First-principles data

tetragonal Cs2Pb2Cl3Br3 (#99), at 1 gigapascals
functional: HSE06@PBE
calculated Eg (direct): 2.612 eV
expt.: CsPbBr1.5Cl1.5 (alloy, Pnma) at ambient pressure: band gap 2.72 eV

cubic PtNiSi (#216)
functional: PBE
remark: doubtful: the cell is unstable against strain in DFT
elastic stiffness c11: 174.4 GPa
elastic stiffness c12: 171.5 GPa
elastic stiffness c44: -30.23 GPa

hexagonal Sn3N4 (#176), p = 20 GPa, P63 before relaxation
functional: PBEsol
volume per atom: 13.1 A^3/atom

monoclinic HfTaSi3Ge (#8)
functional: PET-OMat-S (machine-learned potential)
remark: without LO-TO splitting
highest phonon wavenumber at q = 0 (without LO–TO splitting): 403 cm-1